First-principles data

| formula | symmetry | case | theory | result | experimental value |
|---|---|---|---|---|---|
| InGa2As3 | Imm2 | - | PBE0@PBE | calculated band gap 1.6 eV | - |
| PdTaNbS6 | Cm | sheet, 2 layers | PBEsol | E_vac − E_F 5.7 eV | - |
| Si2CGe | Pmn21 | (100) surface, 4.9 Å film | PBE | E_vac − E_F 5.1 eV | - |
| HfSn₃S₇Se | P3m1, no. 156 | neutral S vacancy (site 1 of 7), supercell size: 36 atoms | PBE+D3(BJ) | mean outward displacement of first-shell atoms from the defect site 0.339 Å; largest host-atom relaxation distance 0.362 Å | - |
| hcp Zn | P63/mmc | (0001) surface, 7.4 Å film | PBE+D3(BJ) | calculated band gap 0.0 eV | bulk Zn (P63/mmc): band gap = 0 eV (a metal, no gap) |
| (112̄0) Cd₂HgS₂Se surface | P3m1, no. 156 | film thickness 4.3 Å | RPBE | EA 3.5 eV | - |
| (010) Na₂CoRuO₄ surface | C2/m, no. 12 | film thickness 7.6 Å | PBE | nearest-neighbor distance averaged over all atoms 2.041 Å; film thickness t from the outermost nuclear positions 6.476 Å; separation of the closest pair of atoms 1.908 Å | - |
| WSnS2Te2 | Imm2 | (110) surface, 5.4 Å film | PBEsol | EA 4.7 eV | - |
| Pb₄CdSnTe₆ | P3̄m1, no. 164 | Ag replacing Pb (site 2 of 2), substituted fraction x = 1/12 | PBE | unit-cell edge length a 4.541 Å; lattice parameter c 22.32 Å; average distance from the impurity site to the 6 nearest atoms 3.106 Å; volume change per atom -1.919 % | - |
| (101̄0) wurtzite boron nitride surface | - | film thickness 13.3 Å | PBE0@PBE | calculated smallest direct gap 6.981 eV | BN (hexagonal layered, P63/mmc): smallest direct gap = 6.36 eV (film, 300 K, photocurrent excitation spectroscopy) |
| Nb2AsP | Imm2 | Te substituting for P, 1 in 9 | PET-OMAD-S (machine-learned potential) | energy of substitution 2.0 eV | - |
| InAlN₂ | Cm, no. 8 | - | SCAN | calculated max. energy gap near E_F 1.539 eV; calculated occupied-unoccupied gap 1.539 eV | Al0.5In0.5N (alloy, wurtzite, P63mc): optical gap = 2.56 eV (film, sputtered on sapphire, degenerate n-type 10^20-10^21 cm-3, Burstein-Moss shifted) |